Computed values

With r²SCAN, we obtain for RbAu3S2 [C2/m] (-2.25% uniaxial strain along [010], other dimensions held) a direction-averaged hole mass m_h (harmonic mean) of 0.382 m₀, an E_strained − E_unstrained of 7.559 meV atom⁻¹ and a longitudinal stress in uniaxial tension (+) or compression (−) of -3.838 GPa.

Calculations on layered hexagonal scandium mononitride (-3% uniaxial strain along [0001]) with GGA-PBEsol (remark: doubtful) yield a mean high-frequency relative permittivity of 8.392 and a direction-averaged n(0) of 2.897. In the lab, ScN (Fm-3m) shows an electronic permittivity of 8.3 (film, spectroscopic ellipsometry). In the lab, unstrained ScN (Fm-3m) shows a refractive index of 2.46.